InHg2AgTe4(110) (I-42m) | r2SCAN+rVV10 | surface formation energy: 0.33 J m-2
Nb7C2 (Pmn2_1) | PET-MAD, harmonic, on a structure that the potential relaxed and DFT didn't | lowest Γ-point optical phonon frequency from a machine-learned potential (negative if imaginary): 11 cm-1 | ω_max(Γ) (MLIP, no LO-TO splitting): 646 cm-1 | lowest phonon frequency at cell-doubling wavevectors from a machine-learning potential (negative if imaginary): 5 cm-1 | imaginary soft-mode frequency from an ML potential (most negative value, 0 if none): 0 cm-1 | highest phonon frequency from a machine-learned interatomic potential: 651 cm-1 | average phonon frequency from a machine-learning interatomic potential: 254 cm-1
Zr2SrO5 (Cmmm) | r²SCAN | average volume per atom: 14.2 Å³/atom
V3Sb2 (Pna2_1) | r2SCAN+rVV10 | average volume per atom: 18.2 Å³/atom
Be3TiP2 (C2/m) | a learned potential, on a structure that the potential relaxed and DFT didn't | MLIP-relaxed volume (no DFT relaxation): 11.68 Å³/atom | ΔEf with both energy and relaxation from an ML potential instead of DFT: -0.214 eV atom⁻¹ | energy relative to competing phases from a machine-learning potential, on a geometry optimized with the potential but not with DFT: 342 meV per atom
stumpflite (PtSb), spin-unpolarized | r2SCAN+rVV10 | average volume per atom: 20.6 Å³/atom [measured: PtSb (P63/mmc): volume = 20.10 Å³/atom (diffraction)]
Ta3SiBi2 (C2/m) | r2SCAN+rVV10 | average volume per atom: 23.2 Å³/atom
Fe3TeI4 (P2_13) | r2SCAN+U+rVV10 | average volume per atom: 36.0 Å³/atom
Be3Te8SeO16F12 (Pm) | HSE06+D3 | formation energy per atom: -1.70 eV atom⁻¹
Mn7C (C2/m) | r²SCAN | volumetric mass density: 6.18 g/cc | formation energy with respect to competing phases: 25 meV per atom | atomisation energy per atom: 3.80 eV atom⁻¹ | total density of states (TDOS) at EF: 0.51 per eV per atom
Ir2Ni3BaO12 (P-3) | r²SCAN | magnetization M: 0.00 Bohr magnetons per atom
Pd7Mn13As (Imm2) | r²SCAN | volumetric mass density: 8.18 g/cc | atomisation energy per atom: 3.87 eV atom⁻¹ | total density of states (TDOS) at EF: 0.56 per eV per atom